trigonal HgCdAsCl (space group P3m1), under 0.5 GPa pressure | DFT (r2SCAN) | density of states within about 0.2 eV of the Fermi level: 0.133 states/eV per atom
NaCl-type ZrAs, +1.5% (001) biaxial strain, out-of-plane dimension fixed | DFT (r2SCAN) | density of states within about 0.2 eV of the Fermi level: 0.518 states/eV per atom | mean Fermi velocity: 7.224 10⁵ m/s
orthorhombic ZnMn₂S₃ (space group Immm), uniaxial [001] strain of +4.5% | SCAN (remark: not the ground state) | density of states within about 0.2 eV of the Fermi level: 0.138 states/eV per atom | spin polarisation near the Fermi level: 10.67 % | largest spin moment on one atom: 4.402 μB
CaCu5-type Co₅La | DFT (PBEsol) | density of states within about 0.2 eV of the Fermi level: 1.667 states/eV per atom | spin polarisation near the Fermi level: -80.07 % | largest spin moment on one atom: 1.524 μB [lab value: ordered moment = 1.76 μB (for Co, 293 K, time-of-flight neutron powder diffraction)]
trigonal Ga₃AsSb₂ (space group P3m1) | revPBE | density of states within about 0.2 eV of the Fermi level: 0.034 states/eV per atom
orthorhombic AlB₃As₄ (space group Imm2), under 2 GPa pressure | GFN1-xTB (tight binding) (remark: doubtful: it relaxed to a cell whose proportions differ from the given one's by over 8%) | density of states within about 0.2 eV of the Fermi level: 0.282 states/eV per atom
CrMnP2 (space group P-3m1) | DFT (PBE) | density of states within about 0.2 eV of the Fermi level: 0.610 states/eV per atom | mean Fermi velocity: 2.823 10⁵ m/s | spin polarisation near the Fermi level: -6.25 % | largest spin moment on one atom: 1.605 μB
tetragonal PbBaO₂S (space group P4/mmm) | DFT (PBE) (remark: doubtful) | density of states within about 0.2 eV of the Fermi level: 0.277 states/eV per atom
C54 TiSi2 (space group Fddd), +1.2% uniaxial strain along [100] | DFT (PBE) | density of states within about 0.2 eV of the Fermi level: 0.354 states/eV per atom
Fe3Ni2 (space group C2/m), -2.4% biaxial strain in the (100) plane | DFT (PBEsol) | density of states within about 0.2 eV of the Fermi level: 1.136 states/eV per atom | largest spin moment on one atom: 2.447 μB | mean in-plane stress, positive in tension: -4.867 GPa [lab value: unstrained Fe0.6Ni0.4 (alloy, Fm-3m): ordered moment = 2.44 μB (polycrystal, for Fe, 298 K, disordered, neutron scattering)]
bcc Co | WC | density of states within about 0.2 eV of the Fermi level: 1.413 states/eV per atom | mean Fermi velocity: 3.297 10⁵ m/s | spin polarisation near the Fermi level: -79.94 % | largest spin moment on one atom: 1.732 μB [lab value: Co (Im-3m): ordered moment = 1.7 μB (film, for Co)]
Ga2B3N4P (space group R3m) | PBE+D3 | density of states within about 0.2 eV of the Fermi level: 0.146 states/eV per atom
hexagonal Al₃Ta₂Sc₂ (space group P6/mmm), +1% (0001) biaxial strain, out-of-plane dimension fixed | DFT (PBEsol) | density of states within about 0.2 eV of the Fermi level: 0.590 states/eV per atom | energy relative to the unstrained cell: 3.129 meV/atom | mean in-plane stress, positive in tension: 2.941 GPa
orthorhombic PtCoW₂ (space group Pmm2), under 2 GPa pressure | DFT (r2SCAN) | density of states within about 0.2 eV of the Fermi level: 0.520 states/eV per atom | mean Fermi velocity: 4.885 10⁵ m/s
NbSnSe4, sheet, on the lattice of NbSnS4 | DFT (r2SCAN) | density of states within about 0.2 eV of the Fermi level: 0.385 states/eV per atom
BiRuO3 (space group R3c) | MS2 | density of states within about 0.2 eV of the Fermi level: 0.566 states/eV per atom